Simulation summary

According to MACE-MPA-0+D3(BJ) (machine-learned potential), rhombohedral YSc2InN4 (yttrium scandium indium nitride) (R3m, no. 160) has a stiffness matrix element C44 of 116.4 GPa, a Voigt-Reuss-Hill Poisson ratio ν_VRH of 0.226, a longitudinal sound velocity vl (polycrystalline) of 7.703 km s⁻¹, an isotropic aggregate VS of 4.584 km s⁻¹ and a Debye temperature (elastic) of 653.5 K.
At the DFT-PBEsol level, orthorhombic GaAl2As3 (gallium aluminum arsenide) (C222_1, no. 20) shows a longitudinal sound velocity vl (polycrystalline) of 5.448 km s⁻¹, an isotropic aggregate VS of 3.096 km s⁻¹ and a Debye temperature (elastic) of 361.1 K.
At the DFT-r2SCAN level, wurtzite magnesium oxide shows a Γ-point frequency of the computational cell's topmost phonon branch of 570.6 cm^-1.
According to DFT-HSE06, triclinic barium bismuthate (BaBiO3) (P-1, no. 2) has a cell volume per atom of 16 Å³ per atom. In experiments on BaBiO3 (C2/m), the volume is 16.51 Å³/atom (diffraction).
According to DFT-PBEsol, rhombohedral CaCu4Bi2 intermetallic (R-3m, no. 166) has a lowest optical-branch frequency at the BZ center (negative for an imaginary mode) of 19.42 cm^-1.
According to DFT-PBEsol, tetragonal Mg2AuNi intermetallic (P4/mmm, no. 123) has a ΔEf of -0.3 eV/atom.
According to rVV10, MoVS4 (P-6m2) has a ΔEf of -1.0 eV/atom.
According to DFT-PBEsol, cubic Sr2Ir intermetallic (Fm-3m, no. 225) (remark: doubtful: the average over energy may be far from the value at the Fermi level itself, and can even change the other way) has a near-Fermi-level density of states (DOS, window half-width ≈ 0.2 eV) of 0.876 states/eV per atom.
According to DFT-r2SCAN, CaMgRh2Ge2 (P-3m1) has a basal-plane ρe-ph at 300 K of 15.30 micro-ohm cm, a phonon-limited resistivity along the c axis at 300 K of 57.76 micro-ohm cm, an electron-phonon coupling constant λ of 0.441 and an electronic mean free path ℓ at 300 K of 7.233 nm.
At the DFT-HSE06 level, orthorhombic Hf3ZrCN3 (Pmmm, no. 47) shows a K0 of 273 GPa.
According to TPSS, Mg3BeP2O (P4/mmm) has a ΔEf of -0.9 eV/atom.
At the MVS level, triclinic CsScGeBr3Cl3 (P1, no. 1) shows a calculated minimum direct energy gap of 3.231 eV.
According to DFT-r2SCAN, hexagonal Zr2N2Te (P6_3/mmc, no. 194) (under 10 GPa pressure) has a lowest optical-branch frequency at the BZ center (negative for an imaginary mode) of 80.13 cm^-1.
At the rVV10 level, trigonal Pb2MnI6 (lead manganese iodide) (P-31m, no. 162) shows a stiffness matrix element C44 of 5.86 GPa, a maximum spin magnetic moment on a single atom of 4.533 μB and a Voigt-Reuss-Hill Poisson ratio ν_VRH of 0.315.
According to DFT-r2SCAN, pyrochlore Lu2V2O7 (Fd-3m) (at 12 GPa) (remark: without LO-TO splitting) has an ω_max(Γ) of 778 cm^-1.
According to GAM, rhombohedral K3Au3P2 (potassium gold phosphide) (R-3m, no. 166) has a reciprocal of the direction-averaged inverse hole effective mass of 0.733 m0.
At the DFT-r2SCAN level, tetragonal La2Co2AlSi (lanthanum cobalt aluminum silicide) (P4mm, no. 99) shows a near-Fermi-level density of states (DOS, window half-width ≈ 0.2 eV) of 0.547 states/eV per atom.
According to DFT (LDA), trigonal ScGaAlN3 (scandium gallium aluminum nitride) (P-3m1, no. 164) has a reciprocal of the direction-averaged inverse hole effective mass of 0.628 m0.
According to DFT-r2SCAN, orthorhombic TaNbNi intermetallic (Ima2, no. 46) has an electron-phonon coupling constant λ of 0.653 and an electronic mean free path ℓ at 300 K of 2.203 nm.
According to DFT-PBEsol, ZrTiMoN3 (P312) has a near-Fermi-level density of states (DOS, window half-width ≈ 0.4 eV) of 0.420 states/eV per atom, a VRH shear modulus G of 186.9 GPa, a VRH-averaged elastic modulus E of 463.6 GPa, a stiffness matrix element C11 of 482.4 GPa, a stiffness matrix element C12 of 170.4 GPa and a stiffness matrix element C13 of 177.0 GPa.
At the DFT-r2SCAN level, monoclinic ordered Pd2In0.5Ga0.5Al2 (C2/m, no. 12) (under 6 GPa pressure) shows a lowest optical-branch frequency at the BZ center (negative for an imaginary mode) of 60.73 cm^-1.
At the DFT-r2SCAN level, cubic V3Ir intermetallic (Fm-3m, no. 225) shows a ρ_calc of 10.79 g/cc, an average nearest-neighbor distance of 2.584 Å, a unit-cell edge length a of 5.967 Å and an average nearest-neighbor distance at the 8-coordinate Ir site of 2.584 Å.
According to HSE12, rhombohedral In3Ga3AlAs7 (indium gallium aluminum arsenide) (R3m, no. 160) has a calculated E_gap of 1.0 eV.
At the HSEsol level, cubic ceria (-0.8% (001) biaxial strain) shows a calculated E_gap of 3.6 eV. In the lab, unstrained CeO2 (Fm-3m) shows a band gap of 3.19 eV.